Simulation summary

At the optB88-vdW level, 3R-tantalum disulfide (+2% biaxial strain in (0001), no Poisson relaxation) shows a density of electronic states g(E) within roughly 0.2 eV on either side of the Fermi level of 0.876 states/eV per atom, a mean Fermi speed of 2.285 10⁵ m/s, a strain energy of 11.87 meV per atom and an average of the two in-plane principal stresses (tension taken as positive) of 4.815 GPa.

At the HSE06 level, Ag2MgSiTe4 (space group I-42m) (-3% biaxial strain in (100), no Poisson relaxation) shows a calculated minimum vertical band gap of 1.520 eV, a strain energy of 16.98 meV per atom and an average of the two in-plane principal stresses (tension taken as positive) of -3.087 GPa.

At the MACE-MPA-0 (machine-learned potential) level, RuSn2 (space group I4/mcm) shows a largest normal-mode wavenumber at the simulation cell's Brillouin-zone center of 170.9 cm^-1.

At the HSE06 level, GaAgCoSe2S (space group P1) (remark: not the ground state) shows a calculated band gap of 1.6 eV.

Experiment gives Zn2SiO4 (I-42d) a = 7.007, c = 6.464 Å (diffraction structure refinement). Experiment gives Zn2SiO4 (willemite, R-3) a density of 3.9 g/cm³. According to PBEsol, zinc silicate phase II has a cell parameter a of 7.019 Å, a c of 6.427 Å, a theoretical density of 4.674 g/cc and a mean NN distance of 1.734 Å.

Measurements on C (diamond, Fd-3m) at ambient pressure find a highest zone-centre phonon of 1332 cm⁻¹ (single crystal, T2g, Raman). According to optPBE-vdW, rhombohedral graphite (carbon) (space group R-3m) (pressure: 1.5 GPa) (remark: doubtful: the k-mesh, or the interpolation on it, may be too coarse; without LO-TO splitting) has a top zone-centre optical mode of 1548 cm^-1.

According to optB88-vdW, inverse perovskite SnCa3O (+0.75% equibiaxial strain in (111)) has a strain energy of 0.991 meV per atom and an average of the two in-plane principal stresses (tension taken as positive) of 1.051 GPa.

According to r2SCAN, TaRu2Al (space group Fm-3m) (on the lattice of TaCo2Al) has a min. optical phonon freq. at Γ (imag. as negative) of 224.7 cm^-1.

According to r²SCAN+rVV10, AsScSeTe2 (space group R-3m) has a min. optical phonon freq. at Γ (imag. as negative) of 17.31 cm^-1.

According to HSE06, PtCaGeSi2 (space group Fmm2) has a calculated band gap of 0.0 eV.

At the PBEsol level, ZnCu3Y2 (space group Cm) shows a mean atomic volume of 18 Å3/atom.

According to optB88-vdW, Sn7Ge6Si3 (space group Pm) (remark: doubtful: it includes the strain energy of another functional's geometry) has an E_form of 0.1 eV per atom.

According to HSE06, Ag2GaBTe3Se (space group P1) has a calculated band gap of 1.6 eV.

Experiment gives Cu2Sb (P4/nmm) a volume of 16.28 Å³/atom (diffraction). At the LDA level, dicopper antimonide (space group Fm-3m) shows a mean atomic volume of 17 Å3/atom.

According to PET-OMat-S (machine-learned potential), GaNb6Ti (space group Amm2) has a min. optical phonon freq. at Γ (imag. as negative) of 100.3 cm^-1.

At the PBEsol level, Zr2HfY (space group P4/mmm) shows an E_form of 0.1 eV per atom.

Experiment gives GaSe0.5S0.5 (alloy, layered hexagonal, P63/mmc) a highest zone-centre phonon of 340 cm⁻¹ (Raman spectroscopy). At the r2SCAN level, Ga2SeS (space group Pmn21) (remark: without LO-TO splitting) shows a top zone-centre optical mode of 372 cm^-1.

At the EAM (force field) level, AgCuW10 (space group Immm) shows a mean atomic volume of 16 Å3/atom.

In the lab, unstrained GeO2 (rutile, P42/mnm) shows a band gap of 4.68 eV (10 K, optical absorption). At the DD-RSH-CAM level, beta-cristobalite-type germania (space group I-42d) (+1% equibiaxial strain in (001)) shows a calculated minimum vertical band gap of 8.641 eV.

According to PBEsol, YLuPBiO8 (space group I-4m2) (remark: without LO-TO splitting) has a top zone-centre optical mode of 994 cm^-1.

Experimentally, unstrained SiS2 (I-42d) has a volume of 21.34 Å³/atom (diffraction). At the PBEsol level, silicon disulfide (space group Pna21) (+0.75% equibiaxial strain in (001)) shows a mean atomic volume of 22 Å3/atom.

According to PBEsol, CuSc3O6 (space group P-1) has a min. optical phonon freq. at Γ (imag. as negative) of 146.8 cm^-1.

At the LAK level, Mg5STe4 (space group I-4m2) shows a mean atomic volume of 32 Å3/atom.

At the HSE06 level, BAlAs2 (space group Pmm2) (+1.5% biaxial strain in the (001) plane) shows a calculated minimum vertical band gap of 0.800 eV, a strain energy of 4.481 meV per atom and an average of the two in-plane principal stresses (tension taken as positive) of 2.644 GPa.